- W2P3 (C2/m), (001) surface, 7.6 Å film: r2SCAN+D3(BJ)-ATM+SOC density of states within about 0.2 eV of the Fermi level 0.526 states/eV per atom
- baddeleyite TiO₂, Ti-site As (AsTi), 12.5% As: GGA-PBEsol (remark: doubtful) net spin moment of the cell 0.394 μB, largest spin moment on one atom 0.059 μB
- chalcopyrite-type ZnGeP₂: HSE12s bulk modulus 84 GPa; vs experimental value: bulk modulus 79 GPa (energy-dispersive x-ray diffraction in a diamond anvil cell)
- Sc₄InC₂S(11-20) slab (No. 187), 8.4 Å film: DFT-LDA (remark: doubtful: it includes the strain energy of another functional's geometry) surface energy 1.72 J/m2
- ScTe (No. 194), Sc-site Pb (PbSc), 1 in 16: GGA-PBEsol density of states within about 0.4 eV of the Fermi level 0.610 states/eV per atom
- SrMg₄Pd₂ (No. 136), Pd-site Ni (NiPd), 1 in 8: DFT-LDA density of states within about 0.4 eV of the Fermi level 0.433 states/eV per atom
- MnAl (No. 221), Mn-site Zr (ZrMn), 1 in 16: GGA-PBEsol substitution energy 0.86 eV
- NbPt₁₂Al₃ (No. 123), neutral vacancy on the Pt sublattice (VPt) (site 1 of 5), 32-atom cell, from the pure elements: r2SCAN-L (remark: doubtful: it includes the strain energy of another functional's geometry) formation energy 1.48 eV
- Mg₂In₃MnS₈ (No. 166): r²SCAN density of states within about 0.4 eV of the Fermi level 0.145 states/eV per atom, spin polarisation near the Fermi level 99.69 %, largest spin moment on one atom 4.004 μB
- Hf₂MnIr (No. 123): PET-OMat-S (machine-learned potential) formation energy -0.65 eV/atom
- In2Ga3PAs4 (Cm), neutral Ga vacancy (next to 2 As and 2 P), 30-atom cell, from the pure elements: GGA-PBEsol (remark: doubtful) formation energy 3.33 eV
- Nb₄N₅(1 0 0) slab (No. 87), 6.8 Å film: GGA-PBEsol work function 3.06 eV
- ordered Sn₀.₃₇₅Si₀.₆₂₅ (Pm, #6), Sn-site Er (site 1 of 3), 1/12 substitution: r²SCAN (remark: doubtful) net spin moment of the cell 2.881 μB, largest spin moment on one atom 2.779 μB
- MnCo2Ge (Fm-3m), Ga substituting for Ge, 1 in 8: r²SCAN substitution energy 0.10 eV
- Sr₄CaB₃N₆ (No. 229), N-site P (PN), 1 in 12: GGA-PBEsol density of states within about 0.4 eV of the Fermi level 0.288 states/eV per atom
- Zr₂N₂O (No. 139): SevenNet-0 (machine-learned potential) (remark: without LO-TO splitting) highest zone-center phonon frequency 664 cm-1